We ran r²SCAN on cubic CsGeI3 [Pm-3m] and found that its atomic volume is 41.7 Å^3/atom. When CsGeI3 (R3m) is measured, the volume is 42.79 Å³/atom (293 K, diffraction).
When orthorhombic CuCo2O2S2 [Imma, #74] (under uniaxial strain of +0.5% in the [001] direction) is calculated with SevenNet-0 (machine-learned potential) (remark: doubtful: it relaxed to a cell whose proportions differ from the given one's by over 8%), the atomic volume is 11.2 Å^3/atom.
When NbTi2O6 [P-3m1] is calculated with MACE-MPA-0 (machine-learned potential), the atomic volume is 10.0 Å^3/atom.
When trigonal CdZn3Te4 [P3m1, #156] (ε_biax = -1.2% in the (0001) plane) is calculated with PBEsol, the atomic volume is 29.0 Å^3/atom.
When rock salt ScN [Fm-3m, #225] (under uniaxial strain of -2.4% in the [110] direction) is calculated with PET-MAD-S 1.6 (machine-learned potential), the atomic volume is 11.1 Å^3/atom. In experiments on unstrained ScN (Fm-3m), the volume is 11.39 Å³/atom (diffraction).
We ran PBEsol on CaMnS2 [R3m] (remark: not the ground state) and found that its atomic volume is 25.2 Å^3/atom.
We ran optB86b-vdW on Ni6MoSi6 [P6/mmm] (+2.4% biaxial strain in the (0001) plane) and found that its atomic volume is 12.2 Å^3/atom.
We ran GFN1-xTB (tight binding) on trigonal In2Ga2As3P [P3m1, #156] and found that its atomic volume is 24.8 Å^3/atom.
We ran PBEsol on trigonal CuPt2Al [P3m1, #156] (P = 10 GPa) and found that its atomic volume is 13.4 Å^3/atom.
We ran PBEsol on SrCd2P2 [P-3m1] and found that its atomic volume is 23.2 Å^3/atom.
We ran r²SCAN on Ba2SnTiO6 [Fm-3m] and found that its atomic volume is 13.5 Å^3/atom.
When hexagonal Ti4AlC2As [P-6m2, #187] (under uniaxial strain of +3% in the [1-100] direction) is calculated with r²SCAN, the atomic volume is 13.8 Å^3/atom.